MEAM (force field) gives Li₅Mg₃ (space group Cmmm, no. 65) a bulk modulus K of 17 GPa.

DFT-PBEsol predicts that rhombohedral Al4C3 (space group R-3m) (at 8 GPa) has a bulk modulus K of 196 GPa. As measured, Al4C3 (R-3m) at ambient pressure has a bulk modulus of 233 GPa.

PET-OMAD-S (machine-learned potential) gives Nb a bulk modulus K of 147 GPa. When it is measured, the bulk modulus is 170 GPa (bcc).

DFT-r2SCAN gives NbMo (space group Pm-3m) a bulk modulus K of 225 GPa.

DFT-PBEsol gives α-GeTe (space group R3m, no. 160) ((112̄0) biaxial strain, ε = +1%) a bulk modulus K of 40 GPa. Experiment gives unstrained GeTe (rhombohedral, R3m) a bulk modulus of 38.7 GPa (ceramic, 300 K, derived from ultrasonic sound velocities).

DFT-PBEsol gives osarsite (OsAsS) (space group P21/c) a bulk modulus K of 191 GPa.

DFT-PBE predicts that NaCl has a bulk modulus K of 24 GPa. In the lab, NaCl (Fm-3m) shows a bulk modulus of 25 GPa (rocksalt, adiabatic).

DFT-PBEsol predicts that Mg₃Bi₂ (space group C2/m, no. 12) has a bulk modulus K of 40 GPa. In the lab, Mg3Bi2 (P-3m1) shows a bulk modulus of 38.4 GPa (resonant ultrasound spectroscopy).

DFT-PBEsol predicts that Nb₂WCN₂ (space group P6̄m2, no. 187) has a bulk modulus K of 339 GPa.

PET-OMAD-S (machine-learned potential) gives KH (space group Fm-3m) a bulk modulus K of 14 GPa. When KH (Fm-3m) is measured, the bulk modulus is 15.6 GPa (powder, high-pressure X-ray diffraction).

PET-OMAD-S (machine-learned potential) gives AlB₃As₄ (space group P4̄3m, no. 215) a bulk modulus K of 108 GPa.

DFT-PBEsol gives rutile GeO₂ ((001) biaxial strain, ε = +0.75%) a bulk modulus K of 214 GPa. As measured, unstrained GeO2 (rutile, P42/mnm) has a bulk modulus of 258 GPa (K' assumed 7).

DFT-PBEsol predicts that ZnO (space group F-43m) (-3% biaxial strain in the (111) plane) has a bulk modulus K of 166 GPa. When unstrained ZnO (hexagonal, P63mc) is measured, the bulk modulus is 143.5 GPa (single crystal, 293 K, Reuss value from single-crystal elastic constants).

DFT-PBEsol predicts that rock-salt PbSe (space group Fm-3m) has a bulk modulus K of 54 GPa. In the lab, it shows a bulk modulus of 54.1 GPa.

DFT-r2SCAN predicts that Ir₂RhPt (space group I4/mmm, no. 139) has a bulk modulus K of 327 GPa.

PET-OMAD-S (machine-learned potential) gives ZnHgS₂ (space group P4̄m2, no. 115) a bulk modulus K of 67 GPa.

DFT (LDA) predicts that Na4HI3 (space group Pm-3m) has a bulk modulus K of 21 GPa.

PET-OMAD-S (machine-learned potential) gives LaScO₃ (space group P6̄m2, no. 187) a bulk modulus K of 125 GPa.

DFT-PBE predicts that PbCdSe₂ (space group R3̄m, no. 166) has a bulk modulus K of 54 GPa.

PET-OMAD-S (machine-learned potential) gives ScCd (space group Pm3̄m, no. 221) (in the AgCd lattice) a bulk modulus K of 131 GPa.

DFT (LDA) predicts that TiN has a bulk modulus K of 322 GPa. In experiments on it, the bulk modulus is 318 GPa (rock-salt).

PET-OMAD-S (machine-learned potential) predicts that Al4Sb3As (space group P-43m) has a bulk modulus K of 54 GPa.

PET-OMAD-S (machine-learned potential) gives CuAu-ordered GaAlAs₂ (space group P4̄m2, no. 115) a bulk modulus K of 65 GPa.

PET-OMat-S (machine-learned potential) predicts that AlPS₄ (space group I4̄, no. 82) has a bulk modulus K of 21 GPa.

DFT-PBE gives perovskite KMgF₃ a bulk modulus K of 67 GPa. Experiment gives it a bulk modulus of 75 GPa (cubic perovskite, adiabatic).

DFT-PBEsol gives cubic perovskite KMgH₃ a bulk modulus K of 37 GPa.

DFT-PBEsol predicts that zinc-blende ZnS (space group F-43m) (+2.25% shear strain between [001] and [110]) has a bulk modulus K of 80 GPa. When unstrained ZnS (F-43m) is measured, the bulk modulus is 77.1 GPa.

DFT-PBEsol gives CdZnSe2 (space group P3m1) a bulk modulus K of 56 GPa.

DFT-PBEsol predicts that WSi₃C₄ (space group P3m1, no. 156) has a bulk modulus K of 230 GPa.

PET-OMAD-S (machine-learned potential) predicts that Ir₃Ag (space group P4/mmm, no. 123) has a bulk modulus K of 257 GPa.

PET-OMAD-S (machine-learned potential) predicts that CdSO₄ (space group I4̄, no. 82) has a bulk modulus K of 17 GPa.

PET-OMat-S (machine-learned potential) gives CoPtNiAl₃ (space group P4mm, no. 99) a bulk modulus K of 172 GPa.